First-principles data

| compound | symmetry | case | observed | method | remark | result |
|---|---|---|---|---|---|---|
| Ag2Zr | I4/mmm, No. 139 | at the lattice parameters of YAg2 | - | optB88-vdW | - | calculated band gap 0.0 eV |
| GaB4As3Sb2 | R3m | - | - | rVV10 | - | density of states within about 0.2 eV of the Fermi level 0.193 states/eV per atom |
| AuPt5 | P4/mmm, No. 123 | at 5 GPa | - | DFT (PBEsol) | without LO-TO splitting | top optical phonon 200 cm-1 |
| NaTlTe2 | P-6m2 | - | - | SCAN | - | energy of formation -0.5 eV/atom |
| PbHfSi2CGe3 | Cm, No. 8 | - | - | DFT-LDA | doubtful: it includes the strain energy of another functional's geometry | energy of formation 0.3 eV/atom |
| ordered LiBa0.5Sr0.5P | Imm2, No. 44 | - | - | DFT (PBEsol) | - | mean distance from Sr to its 12 nearest neighbours 3.264 Å |
| RhKS2 | P-3m1, No. 164 | - | - | PET-OMat-S (machine-learned potential) | - | shear modulus (Hill average) 36.18 GPa; Young's modulus (Hill average) 91.68 GPa; elastic constant C11 133.0 GPa; elastic constant C12 42.91 GPa; elastic constant C13 35.57 GPa; elastic constant C33 102.6 GPa |
| ZrAsP | P4/nmm, No. 129 | - | - | PET-OMat-S (machine-learned potential) | - | bulk modulus 110 GPa |
| InNaS2 | R3m, No. 160 | - | - | PBEsol on HSE06 bands + SOC | - | electron mobility at 300 K (mean over directions) 41.20 cm²/(V s); electron mobility at 300 K (in the basal plane) 50.38 cm²/(V s); electron mobility at 300 K (along c) 22.82 cm²/(V s) |
| AlAu2Ca | R-3m, No. 166 | - | - | DFT (PBEsol) | without LO-TO splitting | top optical phonon 279 cm-1 |
| Sr2TeI2 | P-3m1, No. 164 | biaxial ε∥ = +1%, (0001) plane | - | rVV10 | - | volume 42 Å³/atom |
| GaGeP | P3m1 | - | - | HSE06 hybrid DFT | - | lowest optical phonon at the zone centre (negative if imaginary) 67.28 cm⁻¹ |
| ZnFe2Y3 | P4/mmm, No. 123 | - | - | MACE-MPA-0 (machine-learned potential) | doubtful: it relaxed to a cell whose proportions differ from the given one's by over 8% | lowest optical phonon at the zone centre (negative if imaginary) 61.71 cm⁻¹ |
| MgS | P42/mnm | +1% biaxial strain in the (110) plane | unstrained MgS (Fm-3m): highest zone-centre phonon 240 cm⁻¹ (infrared spectroscopy) | r2SCAN meta-GGA | without LO-TO splitting | top optical phonon 363 cm-1 |
| ordered In0.75Al0.25P0.25As0.75 | Pmm2, No. 25 | at 4 GPa | - | B3LYP | - | calculated smallest direct gap 1.347 eV |
| SnMn2YSi | Cmcm, No. 63 | - | - | DFT (PBEsol) | - | energy of mixing from YMn2Si2 and YMn2Sn2 in the I4/mmm structure 37.65 meV/atom; Poisson's ratio (Hill average) 0.326; longitudinal speed of sound in a polycrystal 5.128 km/s; transverse speed of sound in a polycrystal 2.605 km/s; elastic Debye temperature 335.0 K |
| HgAlSeBr | Cm | - | - | DFT (PBEsol) | - | lattice constant a 6.512 Å; lattice constant b 3.760 Å; lattice constant c 10.18 Å; density 5.243 g/cm³; mean distance to the nearest neighbour 2.615 Å; β of the conventional cell 100.8 ° |
| CuIr2W | I4/mmm, No. 139 | - | - | BLYP | - | energy of formation -0.2 eV/atom |
| InAuMg | F-43m, No. 216 | - | - | HISS | - | lowest optical phonon at the zone centre (negative if imaginary) 125.4 cm⁻¹ |
| VGaO4 | Cmcm, No. 63 | - | - | HSE06 hybrid DFT | - | energy of formation -2.2 eV/atom |
| B4N3P | P3m1, No. 156 | - | - | DFT (PBEsol) | - | lowest optical phonon at the zone centre (negative if imaginary) 216.4 cm⁻¹; resistivity from phonons at 300 K (in the basal plane) 25.66 μΩ cm; resistivity from phonons at 300 K (along c) 65.42 μΩ cm; electron-phonon coupling constant λ 0.269; electrons' mean free path at 300 K 12.76 nm |
| ordered Hg0.2Zn0.8Se0.6Te0.4 | R3m, No. 160 | - | - | N12 | - | volume 26 Å³/atom |
| AlCdAuS3 | Cm, No. 8 | - | - | SevenNet-0 (machine-learned potential) | - | lowest optical phonon at the zone centre (negative if imaginary) 13.30 cm⁻¹ |
| AgAl3Sb2Te2 | P-4m2 | - | - | PET-MAD-S 1.6 (machine-learned potential) | without LO-TO splitting | top optical phonon 336 cm-1 |